Ag₃BiSe₄ (silver bismuth selenide) [Pc]
functional: TM
density of states within about 0.4 eV of the Fermi level: 0.607 states/eV per atom

V₃WFe₂ intermetallic [P4/mmm]
functional: TM
remark: doubtful
density of states within about 0.2 eV of the Fermi level: 0.947 states/eV per atom
spin polarisation near the Fermi level: 34.35 %
largest spin moment on one atom: 1.176 μB

MgSe₂ (magnesium selenide) [C2/c]
functional: PBEsol
density of states within about 0.2 eV of the Fermi level: 0.065 states/eV per atom
shear modulus (Hill average): 15.03 GPa
Young's modulus (Hill average): 40.39 GPa
Poisson's ratio (Hill average): 0.344
longitudinal speed of sound in a polycrystal: 3.886 km/s
transverse speed of sound in a polycrystal: 1.896 km/s

BeCd₃S₄ (beryllium cadmium sulfide) [I-42m]
functional: AM05
volume: 21.8 Å³/atom

ilmenite-type ZnGeO3 [R-3]
functional: HSE06
electron effective mass: 0.27 m_e

ScSbSe3, sheet, -0.8% biaxial strain in its plane
functional: HSE06
remark: doubtful
ionization potential: 6.57 eV

CsKTi2O12I2 [C2], +0.8% biaxial strain in the (001) plane
functional: PBEsol
energy relative to the unstrained cell: 0.338 meV/atom
mean in-plane stress, positive in tension: 0.508 GPa

Hf₂CAs [P6₃/mmc]
functional: LDA
density of states within about 0.2 eV of the Fermi level: 0.510 states/eV per atom

ordered Hf₀.₅Ti₀.₅SeTe [P3m1], at 1.5 GPa
functional: r2SCAN
density of states within about 0.2 eV of the Fermi level: 0.266 states/eV per atom

L10 CoPt [P4/mmm]
functional: PET-OMat-S (machine-learned potential)
volume: 13.4 Å³/atom
lab value: volume = 13.34 Å³/atom (diffraction)

Cu2CdSnSeTe3 [Ama2]
functional: MACE-MPA-0 (machine-learned potential)
shear modulus (Hill average): 15.07 GPa
Young's modulus (Hill average): 40.38 GPa
highest zone-centre vibration of the computed cell: 184.1 cm⁻¹
energy relative to the Cm order: 6.005 meV/atom
Poisson's ratio (Hill average): 0.340
longitudinal speed of sound in a polycrystal: 3.296 km/s

RuZn₇ intermetallic [Fm-3m], -1% uniaxial strain along [001]
functional: PET-MAD-S 1.6 (machine-learned potential)
energy relative to the unstrained cell: 0.251 meV/atom
uniaxial stress, positive in tension: -0.648 GPa

Ni₄Au₂CuAgPb₈ [C2/m], at 1 GPa
functional: HSE06
density of states within about 0.4 eV of the Fermi level: 0.431 states/eV per atom

Pb3CdS2Se2 [R3m]
functional: r2SCAN+rVV10
hole mass (harmonic mean over directions): 0.308 m_e

Ba₄Au₂BiP (barium gold bismuth phosphide) [Pmmm]
functional: r2SCAN
elastic Debye temperature: 170.8 K

TiTa₂NbS₈ (titanium tantalum niobium sulfide) [P2/m]
functional: HSE06+D3(BJ)
formation energy: -1.33 eV/atom

CaMgPH [P6₃mc]
functional: r2SCAN
lattice constant a: 4.192 Å
lattice constant c: 9.804 Å
density: 2.144 g/cm³
mean distance to the nearest neighbour: 2.188 Å

Sb₂STe₂ [P2/m], -2% uniaxial strain along [010]
functional: HSE06+D3
theoretical smallest direct gap: 0.680 eV
median energy of the optical transitions: 2.315 eV
energy relative to the unstrained cell: 2.606 meV/atom
uniaxial stress, positive in tension: -1.399 GPa

Ge6Si5C3 [Cm]
functional: BEEF-vdW
remark: doubtful: it includes the strain energy of another functional's geometry
formation energy: 0.34 eV/atom

AgAlHBr₃ [P1]
functional: PET-MAD-S 1.6 (machine-learned potential)
bulk modulus: 7 GPa

C10H6Cl2N2S2 [P-1], at 1 GPa
functional: HSE06+D3
longest distance from N to its first shell of neighbours: 1.374 Å
change in volume: -7.571 %

hexagonal close-packed argon
functional: GLLB-SC
theoretical band gap: 15.29 eV
lab value: Ar (fcc, Fm-3m): band gap = 14.19 eV

Fe₃Au₅ intermetallic [P2/m]
functional: HSE06
remark: not the ground state; doubtful: it includes the strain energy of another functional's geometry
formation energy: 0.03 eV/atom

LN-type zinc metastannate, -0.75% biaxial strain in the (11-20) plane
functional: PET-OMat-S (machine-learned potential)
energy relative to the unstrained cell: 1.076 meV/atom
mean in-plane stress, positive in tension: -2.004 GPa